PBE gives a (11-20) slab of yttrium orthoaluminate (No. 167) (film thickness 10.6 Å) an E_surf of 1.2 J/m2.
PBE gives a (100) slab of TaV (No. 11) (film thickness 5.5 Å) a density of states within about 0.2 eV of the Fermi energy of 1.433 states/eV per atom.
r2SCAN predicts that double perovskite Cs₂AgInF₆ (No. 225) has an a-axis length of 9.057 Å.
PBE+D3(BJ) gives a free-standing 2D crystal of CdHgPCl (No. 160) (thickness of 3 layers) (remark: doubtful: the k-mesh, or the interpolation on it, may be too coarse) an electron work function of 4.3 eV.
PBEsol predicts that HfTaSi₄ (No. 11) has an atomic volume of 15 A^3/atom.
MACE-MPA-0 (machine-learned potential) predicts that ordered Ba₀.₅Sr₀.₅Zr₀.₅Ti₀.₅O₃ (No. 216) has an incompressibility of 158 GPa.
PBE gives gallium incorporated on the zinc sublattice (GaZn) in TaZnB₄ (No. 47) (sublattice concentration 1/4) an a-axis length of 3.066 Å, a lattice parameter b of 3.351 Å, a cell length c of 5.351 Å, a ⟨d_NN⟩ (dopant site, 12-fold coordination) of 2.427 Å and an atomic volume change ΔΩ/Ω_0 of 0.196 %.
PBEsol gives K₄SnI₆ (No. 55) an average electron effective mass of 0.77 mₑ.
rev-vdW-DF2 gives a (10-10) slab of MoCrC₂ (No. 164) (film thickness 4.9 Å) (remark: doubtful) an electron work function of 4.8 eV.
rVV10 gives tantalum incorporated on the titanium sublattice (TaTi) (site 2 of 2) in WTi₃C₄ (No. 166) (sublattice concentration 1/12) (remark: doubtful: it includes the strain energy of another functional's geometry) a substitution energy of 0.3 eV.
r²SCAN+D3(BJ) gives a neutral Mo vacancy (next to 4 S and 2 Se) in Mo2S3Se (Pm) (36-atom cell) an average nearest-neighbor outward relaxation at the defect site of 0.007 Å and a maximum atomic displacement in the host lattice of 0.148 Å.
PET-MAD-S 1.6 (machine-learned potential) predicts that InZrCN (No. 123) has a formation energy per atom of -0.3 eV atom⁻¹.
PBE+D3 predicts that neutral copper at an interstitial site (Cuᵢ) in β-tin nitride (28-atom host supercell, N-rich regime) (remark: doubtful: it includes the strain energy of another functional's geometry) has a defect formation energy of 1.0 eV.
rev-vdW-DF2 predicts that a neutral selenium-on-sulfur antisite defect (SeS) (next to 3 Zr) in ZrPtS₂Se₂ (No. 156) (cell size N_atoms = 24) has a density of states within about 0.4 eV of the Fermi energy of 0.145 states/eV per atom.
PBEsol gives ordered Hf₀.₅Zr₀.₅SiO₄ (No. 119) an a-axis length of 6.589 Å, a cell length c of 5.973 Å, a ρ of 5.812 g/cm^3, a mean nearest-neighbour distance of 1.713 Å and an average distance from Si to its 4 nearest neighbors of 1.632 Å.
LDA predicts that a (11-20) slab of ordered Ga₀.₈Al₀.₂P (No. 160) (film thickness 5.7 Å) has a mean nearest-neighbour distance of 2.319 Å, a vertical distance between the film's topmost and bottommost nuclei of 4.235 Å and a shortest interatomic distance d_min of 2.297 Å.
r2SCAN gives Ga4AlPAs4 (Imm2) an a-axis length of 3.981 Å, a lattice parameter b of 19.89 Å, a cell length c of 5.620 Å, a ρ of 4.749 g/cm^3, a mean nearest-neighbour distance of 2.420 Å and a shortest interatomic distance d_min of 2.375 Å.
In experiments on Ni2MnIn (Fm-3m), the ordered moment is 3.7 μB (for Mn, 15 K, XMCD). RPBE gives Heusler Ni₂MnIn a density of states within about 0.2 eV of the Fermi energy of 0.661 states/eV per atom, a mean Fermi speed of 4.672 10⁵ m/s, a degree of spin polarisation around E_F of -35.50 % and a largest single-site spin moment (m_max) of 3.652 μ_B.
HSE06@PBE predicts that a free-standing 2D crystal of ordered In₀.₅Ga₀.₅Se (No. 164) (thickness of 3 layers) has a theoretical direct gap E_g,dir of 1.512 eV.
HSE06@PBE predicts that ordered W₀.₅Mo₀.₅O₃ (No. 26) has a theoretical electronic band gap of 3.0 eV.
SevenNet-l3i5 (machine-learned potential) gives K₄Ag₂NbVS₈ (No. 22) a formation energy per atom of -1.0 eV atom⁻¹.
PBEsol gives a (100) slab of ordered ZnSe₀.₅Te₀.₂₅S₀.₂₅ (No. 121) (film thickness 8.5 Å) an E_surf of 0.9 J/m2.
PBE predicts that a (010) slab of CaHgF₄ (No. 65) (film thickness 11.1 Å) (remark: doubtful: it includes the strain energy of another functional's geometry) has an E_surf of 0.4 J/m2.
PBE gives SnGeC2 (R3m) an atomic volume of 14 A^3/atom.
PBE gives Ti substituting for Nb in NbFeSb (F-43m) (1 in 8) a substitution energy of -0.1 eV.
PBEsol predicts that a (010) slab of NbVO₅ (No. 8) (film thickness 7.4 Å) has an EA of 5.1 eV.
PBE gives the (010) surface of YSc2AlN4 (C2/m) (8.0 Å film) an EA of 2.4 eV.
PBE gives SnC3Si8 (Cm) a ρ of 3.057 g/cm^3, a mean nearest-neighbour distance of 2.058 Å, an a-axis length of 15.96 Å, a lattice parameter b of 3.049 Å, a cell length c of 11.21 Å and a conventional unit-cell parameter β of 130.9 deg.
PBEsol gives a neutral arsenic vacancy (VAs) (site 3 of 5) in Ga₆PAs₅ (No. 156) (cell size N_atoms = 36) an average nearest-neighbor outward relaxation at the defect site of -0.333 Å and a maximum atomic displacement in the host lattice of 0.406 Å.
HSE06@PBE predicts that oxygen incorporated on the chlorine sublattice (OCl) (site 2 of 4) in SbI₃Cl₈ (No. 2) (sublattice concentration 1/24) (remark: doubtful) has a theoretical largest energy gap near the Fermi level of 1.178 eV.
LDA gives the (11-20) surface of Al2PAs (R3m) (5.9 Å film) a theoretical electronic band gap of 0.3 eV.
r2SCAN predicts that YLuO₃ (No. 161) (remark: doubtful) has a directionally averaged hole effective mass (harmonic mean) of 2.333 mₑ.